{"compound": "GaGeTe", "space_group": "R-3m", "method": "HSE06", "calculated least direct gap [eV]": 0.90, "calculated band gap with spin-orbit coupling [eV]": 0.81}
{"compound": "Cl5H2K3Mn2", "space_group": "Immm, no. 71", "method": "r2SCANh", "calculated least direct gap [eV]": 4.20, "density [g/cm³]": 2.58, "energy above competing phases [meV/atom]": 37}
{"compound": "KLuTe2", "space_group": "R-3m, no. 166", "method": "HSE06", "calculated least direct gap [eV]": 3.17, "calculated band gap with spin-orbit coupling [eV]": 1.75, "density [g/cm³]": 5.61, "energy above competing phases [meV/atom]": -139}
{"compound": "O2SSeZr2", "space_group": "P4/nmm, no. 129", "method": "HSE06", "calculated least direct gap [eV]": 1.67}
{"compound": "Be2S2SeZn", "space_group": "Cmc21, no. 36", "method": "HSE06", "calculated least direct gap [eV]": 4.46, "density [g/cm³]": 3.71, "energy above competing phases [meV/atom]": 56}
{"compound": "Ge3O16PbZn8", "space_group": "P2, no. 3", "method": "HSE06", "calculated least direct gap [eV]": 2.97, "calculated band gap with spin-orbit coupling [eV]": 2.96}
{"compound": "GeSe3Si", "space_group": "C2/m, no. 12", "method": "r2SCAN+D4", "calculated least direct gap [eV]": 1.13}
{"compound": "Cs12LiAg5BiTa5Te20Se4", "space_group": "F222", "method": "HSE06", "calculated least direct gap [eV]": 1.16, "calculated band gap with spin-orbit coupling [eV]": 1.10}
{"compound": "KO6RbTa2", "space_group": "Fm-3m, no. 225", "method": "HSE06", "calculated least direct gap [eV]": 3.52, "calculated band gap with spin-orbit coupling [eV]": 3.38}
{"compound": "AgCdF6Y", "space_group": "P-6, no. 174", "method": "HSE06", "calculated least direct gap [eV]": 4.49, "calculated band gap with spin-orbit coupling [eV]": 4.15}
{"compound": "MgMnO3", "space_group": "R3c, no. 161", "method": "HSE06", "calculated least direct gap [eV]": 2.55, "density [g/cm³]": 4.53, "energy above competing phases [meV/atom]": 73}
{"compound": "luzonite-type As4GaIn3", "space_group": "P-43m, no. 215", "method": "HSE06+D3", "calculated least direct gap [eV]": 0.76, "calculated band gap with spin-orbit coupling [eV]": 0.63, "density [g/cm³]": 5.72, "energy above competing phases [meV/atom]": 15, "expt.": "In0.75Ga0.25As (alloy, F-43m): band gap 0.57 eV (12 K, band-to-band photoluminescence peak)"}
{"compound": "K2S2", "space_group": "Cmce", "method": "HSE06", "calculated least direct gap [eV]": 3.27}
{"compound": "Tm2YSiO5N", "space_group": "Cmc21", "method": "HSE06", "remark": "4f levels left out", "calculated least direct gap [eV]": 5.85, "calculated band gap with spin-orbit coupling [eV]": 5.69}
{"compound": "Ba6O17Sc2Ti4", "space_group": "P63/mmc, no. 194", "method": "HSE06", "calculated least direct gap [eV]": 4.28, "calculated band gap with spin-orbit coupling [eV]": 4.28, "density [g/cm³]": 5.37, "energy above competing phases [meV/atom]": -20}
{"compound": "ZnSi2N2", "space_group": "Pbca", "method": "r2SCANh", "calculated least direct gap [eV]": 1.30, "density [g/cm³]": 3.20, "energy above competing phases [meV/atom]": 339}
{"compound": "nickel orthotellurate", "space_group": "Ia-3, no. 206", "method": "HSE06", "calculated least direct gap [eV]": 3.15, "expt.": "Ni3TeO6 (R3): band gap 2.6 eV (single crystal, optical transmittance)"}
{"compound": "Hf4O13V2", "space_group": "C2/c, no. 15", "method": "HSE06", "calculated least direct gap [eV]": 3.67}
{"compound": "Zn4N2BrCl", "space_group": "I-42m", "method": "r²SCAN", "calculated least direct gap [eV]": 1.16}
{"compound": "CeCs2O3", "space_group": "Cmc21, no. 36", "method": "HSE06", "calculated least direct gap [eV]": 4.05, "calculated band gap with spin-orbit coupling [eV]": 3.92}
{"compound": "O7PbSm2Zr", "space_group": "P-4m2, no. 115", "method": "HSE06", "remark": "4f levels left out", "calculated least direct gap [eV]": 3.09}
{"compound": "NaTaW3O12", "space_group": "R-3c", "method": "HSE06", "calculated least direct gap [eV]": 4.48, "density [g/cm³]": 5.75, "energy above competing phases [meV/atom]": 26}
{"compound": "AlNbS2I5", "space_group": "C2/m", "method": "rev-vdW-DF2", "calculated least direct gap [eV]": 1.44, "calculated band gap with spin-orbit coupling [eV]": 1.32}
{"compound": "CeThO4", "space_group": "R-3m", "method": "HSE06", "calculated least direct gap [eV]": 3.65}